DFT results

Cl7 I5 Sn6 (Pmn2₁, no. 31); DFT-HSE06; calculated band gap Eg: 3.15 eV
O6 Se2 Ti1 (Pa3̄, no. 205); r2SCAN+rVV10; enthalpy of formation: -1.67 eV atom⁻¹
N1 O3 Sn1 Ta1 (Amm2, no. 38); DFT-r2SCAN; ρ_calc: 8.37 g/cm³; energy relative to competing phases: 87 meV/atom; E_coh: 6.06 eV atom⁻¹
Ag2 Cd1 Ge1 S4 (P4̄2m, no. 111), temperature: 900, bands: hse06, carriers: holes, doping: 19; phonons at Γ and the response to a field (r2SCAN); static relative permittivity supplied to AMSET: 9.4; effective POP energy: 32 meV
Ag2 Ge1 Hg1 S1 Te3 (Cm, no. 8), (010)-oriented surface; r2SCAN+rVV10; specific surface energy: 0.44 J m⁻²
distrontium copper trioxide (Immm, no. 71); r2SCAN+U; enthalpy of formation: -2.38 eV atom⁻¹
CaV2O6 (C2/m); DFT-r2SCAN; bulk elastic modulus: 34 GPa [lab value: bulk modulus = 49.1 GPa (powder, high-pressure synchrotron X-ray diffraction)]
S1 Se1 Si1 (I2₁2₁2₁, no. 24); r2SCAN with the gap of HSE06, with independent particles; film extinction coefficient at 193 nm: 2.00; 193 nm refractive index (RI) of the film: 2.76
Ca3 Co1 Hf6 O28 Ti5 Y1 (P1, no. 1); r2SCAN+rVV10; shear modulus: 94 GPa; Young's modulus of elasticity: 239 GPa
LiCuAs2 (Pna21), temperature: 300; DFT-r2SCAN; LTC in the direction of easiest heat flow at room temperature from the phonon Boltzmann equation at the r2SCAN level: 3.99 W/m-K; κL (avg., isotopically pure, 300 K, r2SCAN-BTE): 3.65 W/m-K; 4-phonon to total scattering rate ratio for heat-carrying modes (phonon BTE, r2SCAN, 300 K): 7.5 %; phonon mean-free-path at a normalised accumulated thermal conductivity of 0.5 at room temperature (Peierls–Boltzmann equation, r²SCAN): 55.0 nm; lattice thermal conductivity κa at room temperature from r2SCAN BTE calculations: 3.30 W/m-K; b-axis lattice thermal conductivity at room temperature from the Boltzmann transport equation with r2SCAN: 3.61 W/m-K
Bi1 F3 H8 N2 Pb1 Te2 (R3m, no. 160); optB86b-vdW; ρ_calc: 4.77 g/cm³; energy relative to competing phases: 41 meV/atom
In1 Ir4 Li5 Sc4 Sn5 Ti1 (I4̄, no. 82); r2SCANh; calculated fundamental gap including spin–orbit effects: 1.30 eV; ρ_calc: 8.49 g/cm³; energy relative to competing phases: 1 meV/atom
TaWMo2 (Fm-3m); DFT-r2SCAN; volume per atom: 16.1 A^3/atom
B1 N1 Ni1 Sr1 (P4/nmm, no. 129); DFT-r2SCAN; net spin moment: 0.00 Bohr magnetons per atom
ScTe3 (Cmcm); DFT-r2SCAN; volume per atom: 28.9 A^3/atom
In5 Ni1 Pd4 (P4/mmm, no. 123), compare: mixture; RPBE; V0 (RPBE): 18.12 A^3/atom; ΔEf (RPBE): -0.381 eV atom⁻¹
Bi8 Ga4 Rb4 Sb4 Sn1 Zn6 (I4̄2m, no. 121), temperature: 300; Boltzmann equation in PET-MAD, on a structure that the potential relaxed and DFT didn't; off-diagonal fraction κOD/κL at room temperature (phonon Boltzmann transport, MLFF): 14.24 %; four-phonon scattering fraction for heat-carrying phonons at room temperature (BTE, MLIP): 14.9 %; phonon mean free path at 50% cumulative lattice thermal conductivity at room temperature (BTE, machine-learning potential): 28.9 nm; κL along a at room temperature (MLIP, BTE): 0.69 W/m-K; BTE-calculated LTC along the b axis at room temperature using a machine-learning force field (MLFF): 0.69 W/m-K; phonon thermal conductivity along the c axis at room temperature from the BTE with an ML potential: 0.83 W/m-K
Al4 Cu3 Nd1 O12 (Im3̄, no. 204); r2SCAN+U; shear modulus: 150 GPa; Young's modulus of elasticity: 369 GPa
chalcopyrite magnesium silicon arsenide (I4̄2d, no. 122); DFT-r2SCAN; net spin moment: 0.00 Bohr magnetons per atom
Zn(OH)₂·H₂O (P1, no. 1); DFT-r2SCAN; hydrostatic charge constant (dh): 11.2 pC/N; largest shear piezoelectric strain constant: 26.6 pC/N; largest squared coupling factor of the thickness-shear mode: 12.3 %
trigonal trimagnesium dibismuthide; r2SCAN+rVV10; enthalpy of formation: -0.31 eV atom⁻¹ [lab value: formation enthalpy = -126.8 kJ/mol, or -0.2628 eV/atom]
In2 Se5 (C2, no. 5); at 0 K, r2SCAN+rVV10; max. clamped EO coefficient rij: 16.19 pm/V; maximum clamped electro-optic figure of merit n³r: 392.5 pm/V; clamped (n³r/ε)_max with ε along the field: 22.99 pm/V
Ba1 Ca1 S4 Se1 Sn1 Sr2 (Pmn2₁, no. 31); r2SCAN+rVV10; ρ_calc: 4.07 g/cm³; energy relative to competing phases: 72 meV/atom; E_coh: 4.70 eV atom⁻¹
NbBe2C2 (P-3m1); DFT-r2SCAN; enthalpy of formation: -0.36 eV atom⁻¹
Cr3 Fe3 N16 W8 (P3̄m1, no. 164); DFT-r2SCAN (remark: the magnetic order is undecided); net spin moment: 0.33 Bohr magnetons per atom
RhSn (P213); the bands' velocities (r2SCAN, with PBEsol's spin-orbit correction); intraband plasma energy at the r2SCAN level: 1.81 eV
Mg4HfN4 (P-1); DFT-r2SCAN; shear modulus: 62 GPa; Young's modulus of elasticity: 157 GPa
Fe1 Gd1 Ni4 (Pmma, no. 51), (311)-oriented surface; DFT-r2SCAN; specific surface energy: 2.00 J m⁻²
Al16 Ba8 O31 (P312, no. 149); DFT-r2SCAN; volume per atom: 15.1 A^3/atom
Cs2 Se4 Zn3 (Ibam, no. 72); DFT-HSE06; calculated band gap Eg: 3.28 eV
HfSnO4 (Cmmm), temperature: 300; Boltzmann equation in r2SCAN; directionally averaged lattice contribution to the thermal conductivity at room temperature (DFT, r2SCAN): 32.9 W/m-K; lattice thermal conductivity along the least conductive direction at room temperature (BTE, r2SCAN): 24.83 W/m-K; r2SCAN Boltzmann-transport lattice thermal conductivity anisotropy (highest/lowest direction) at room temperature: 1.88; r2SCAN Boltzmann-equation mean phonon linewidth relative to frequency at room temperature: 1.04 %; off-diagonal share of the lattice thermal conductivity at room temperature from r2SCAN Boltzmann transport: 1.03 %
ordered MgSe₀.₇₅S₀.₂₅ (R3m, no. 160); DFT-HSE06; calculated smallest direct gap: 3.69 eV